With AM05, we obtain for tetragonal MgYZn₂Pb (I4̄m2) an atomic volume of 21 Å3/atom.

Calculations on SnSi6C (P3m1) with GFN1-xTB (tight binding) yield an atomic volume of 20 Å3/atom.

Calculations on Mg2TeF2 (I4/mmm) with DFT-PBEsol yield an atomic volume of 15 Å3/atom.

With rVV10, we obtain for monoclinic Hf₂Zr₂S₅Te₃ (Pm) an atomic volume of 27 Å3/atom.

With AM05, we obtain for tetragonal Mg₃Pt₂Au (P4/mmm) (+0.75% (110) biaxial strain) an atomic volume of 16 Å3/atom.

Calculations on cubic MgPd₂Cd (Fm3̄m) with DFT-PBEsol yield an atomic volume of 16 Å3/atom.

With SevenNet-0 (machine-learned potential), we obtain for tetragonal Sc₂RuNi (P4/mmm) (under 20 GPa pressure) an atomic volume of 15 Å3/atom.

Calculations on tetragonal Zr₂MoAg (P4/mmm) with mBEEF yield an atomic volume of 19 Å3/atom.

Calculations on tetragonal LaPdPb₂Si (I4mm) with PET-MAD-S 1.6 (machine-learned potential) yield an atomic volume of 25 Å3/atom.

With WC, we obtain for cubic PtAg₃ (Pm3̄m) ([001] axis strained uniaxially by +1%) an atomic volume of 16 Å3/atom.

With DFT-r2SCAN, we obtain for orthorhombic Rb₄Br₃I (Cmmm) an atomic volume of 44 Å3/atom.

Calculations on tetragonal Tl₂CdZnF₆ (P4/mmm) (under 6 GPa pressure) with DFT-PBEsol yield an atomic volume of 14 Å3/atom.

Calculations on tetragonal Mn₂As (P4/nmm) with PET-OMat-S (machine-learned potential) yield an atomic volume of 14 Å3/atom. Measurements on it find a volume of 14.86 Å³/atom (diffraction).

With DFT-PBEsol, we obtain for orthorhombic V₃B₄ (Immm) an atomic volume of 8 Å3/atom. In experiments on V3B4 (Immm), the volume is 8.62 Å³/atom (295 K, diffraction).

With PET-OMat-S (machine-learned potential), we obtain for rhombohedral Ge₇SSe₅Te (R3m) an atomic volume of 24 Å3/atom.

Calculations on trigonal Sr₃OTe₂ (P3̄m1) with mBEEF yield an atomic volume of 30 Å3/atom.

Calculations on BVO4 (I41/amd) with DFT (LDA) yield an atomic volume of 8 Å3/atom.

Calculations on eta-Hf3N2 (R-3m) with OFR2 yield an atomic volume of 14 Å3/atom.

With DFT (LDA), we obtain for rhombohedral MgSe (R3m) an atomic volume of 25 Å3/atom.

Calculations on BaSeBr (Immm) with SevenNet-0 (machine-learned potential) yield an atomic volume of 38 Å3/atom.

With DFT-PBEsol, we obtain for VTiSi2C4 (P3m1) an atomic volume of 11 Å3/atom.

Calculations on MgCdSi2P4 (I-4) (+2.4% biaxial strain in the (001) plane) with DFT-PBEsol yield an atomic volume of 21 Å3/atom.

Calculations on tetragonal Cu₄S₃O (I4̄2m) (under 7.5 GPa pressure) with MS1 yield an atomic volume of 15 Å3/atom.

With DFT (LDA), we obtain for tetragonal VGe₂ (I4/mmm) an atomic volume of 14 Å3/atom.

With OFR2, we obtain for hexagonal CaCuAl (P6̄2m) an atomic volume of 19 Å3/atom.

With PET-OMAD-S+D3(BJ) (machine-learned potential), we obtain for LuCoH6 (R-3m) an atomic volume of 7 Å3/atom.

With rigid-ion Morse (force field), we obtain for monoclinic MgNi₂O₃ (C2/m) an atomic volume of 9 Å3/atom.

Calculations on triclinic ZnAlGaSe₂STe (P1) with optB88-vdW yield an atomic volume of 25 Å3/atom.

Calculations on hexagonal Cr₂GaB (P6₃/mmc) with DFT-HSE06 yield an atomic volume of 11 Å3/atom.

Calculations on LaAu2Si2 (I4/mmm) with PET-OMat-S (machine-learned potential) yield an atomic volume of 20 Å3/atom. Measurements on LaAu2Si2 (I4/mmm) find a volume of 19.15 Å³/atom (diffraction).

Calculations on trigonal Ni₂AuIn₂ (P3m1) with DFT (LDA) yield an atomic volume of 16 Å3/atom.

Calculations on HfReSi (P-62m) with BEEF-vdW yield an atomic volume of 16 Å3/atom.